Computed values

monoclinic benzene (C6H6) (+1.5% equibiaxial strain in (001)) was studied in rVV10, where its volume per atom equals 9.3 Å³/atom. As measured, unstrained C6H6 (P21/c) has a volume of 8.37 Å³/atom (120 K, diffraction). C4F6 (R-3m) (+2% biaxial strain in the (0001) plane) was studied in HSE06+D3, where its volume per atom equals 14.5 Å³/atom. Co3NiTi4 (Amm2) was studied in PBEsol, where its volume per atom equals 12.9 Å³/atom. Cd4S3Se (Pmc21) was studied in Stillinger-Weber (force field), where its volume per atom equals 25.5 Å³/atom. Within r2SCAN, Ba3O6Se (R-3) is found to have a volume per atom of 15.8 Å³/atom. Within rVV10, C4H2N2Se4 (P21/c) (under an applied pressure of 4.5 GPa) is found to have a volume per atom of 13.4 Å³/atom. GaNi3 (I4/mmm) (-1.5% [110] uniaxial strain) was studied in HSE06, where its volume per atom equals 11.1 Å³/atom. Within rev-vdW-DF2, Mo3S5Te3Zr (P3m1) is found to have a volume per atom of 21.1 Å³/atom. Within HISS, CoMgRuZr (F-43m) (remark: doubtful: a missing or small moment may come from starting with too little spin, or none) is found to have a volume per atom of 15.1 Å³/atom. Within PBEsol, Ga7Pd3 (Im-3m) is found to have a volume per atom of 16.6 Å³/atom. Within r2SCAN+D3(BJ), C20H20S2 (P-1) (at 2 GPa) is found to have a volume per atom of 8.3 Å³/atom. Measurements on C20H20S2 (P-1) at ambient pressure find a volume of 10.03 Å³/atom (300 K, diffraction). Fe2KSe2 (I4/mmm) was studied in PET-OMat-S (machine-learned potential), where its volume per atom equals 20.9 Å³/atom. Within PBEsol, Li4Ge2S5O (Cm) is found to have a volume per atom of 17.8 Å³/atom. CrTi8 (I4/mmm) was studied in PET-OMat-S (machine-learned potential), where its volume per atom equals 16.6 Å³/atom. Within PET-OMat-S (machine-learned potential), MnCrB4 (P6/mmm) is found to have a volume per atom of 7.6 Å³/atom. K2N6TaZr (Fm-3m) was studied in r2SCAN, where its volume per atom equals 15.0 Å³/atom.